Crystal  Space group  Case  experiment  Functional  Remark  Result
TaW2MoN4  P-3m1, trigonal  under biaxial strain of -0.8% in the (0001) plane  -  MACE-MPA-0 (machine-learned potential)  -  strain energy per atom 3.544 meV per atom; mean in-plane normal stress in the tension-positive convention -7.115 GPa
ThAu  Cmcm, orthorhombic  under biaxial strain of +0.5% in the (001) plane  -  DFT (PBEsol)  -  atomic volume 25.2 Å³/atom
sodium zinc fluoride  Pnma, orthorhombic  under biaxial strain of -1.5% in the (001) plane  -  CHGNet 0.3.0 (machine-learned potential)  -  strain energy per atom 1.882 meV per atom; mean in-plane normal stress in the tension-positive convention -1.720 GPa
nickel monoaluminide  R-3m, rhombohedral  under biaxial strain of +1.6% in the (0001) plane  unstrained NiAl (Pm-3m): volume = 11.96 Å³/atom (diffraction)  EAM (force field)  -  atomic volume 12.5 Å³/atom
VMnB4  Pmmm, orthorhombic  under biaxial strain of -2.4% in the (100) plane  -  DFT (PBE)  -  DOS within ~0.2 eV of EF 0.385 states/eV per atom; degree of spin polarisation around EF 3.11 %; largest on-site spin moment 1.545 μ_B; strain energy per atom 18.42 meV per atom; mean in-plane normal stress in the tension-positive convention -16.32 GPa
wurtzite aluminum nitride  P63mc, hexagonal  -  band gap = 6.3 eV (direct)  HSE06@PBE  -  calculated Eg^dir 5.537 eV
S  P3221  +0.75% biaxial strain in the (0001) plane  -  rev-vdW-DF2  -  mh* (harmonic average over directions) 1.567 m_0; strain energy per atom 0.094 meV per atom; mean in-plane normal stress in the tension-positive convention 0.180 GPa
CsCl-type PdMn  -  -  -  DFT (PBE)  not the ground state  magnetic moment per atom 2.24 μB per atom
WMoTeSe3  P1, triclinic  +2% [001] uniaxial strain  -  rVV10  doubtful: it relaxed to a cell whose proportions differ from the given one's by over 8%  mh* (harmonic average over directions) 1.017 m_0; strain energy per atom 3.804 meV per atom; applied uniaxial stress (σ > 0 for tension) 2.650 GPa
RbLiTa2O6  R32, rhombohedral  -  -  HSE06@PBE  -  calculated energy gap 4.15 eV
W2Ni3Co3  Amm2, orthorhombic  -  -  DFT (PBEsol)  -  atomic volume 11.3 Å³/atom
Mo3ReS7Se  P3m1, trigonal  under biaxial strain of -2% in the (0001) plane  -  PBE+D3(BJ)  -  unit-cell edge length a 3.105 Å; unit cell dimension c 24.34 Å; ρ 6.351 g/cm3; mean distance to the closest neighbouring atom 2.401 Å; shortest Re–neighbor distance in the first coordination shell 2.398 Å; maximum distance from Re to its first-shell neighbors 2.401 Å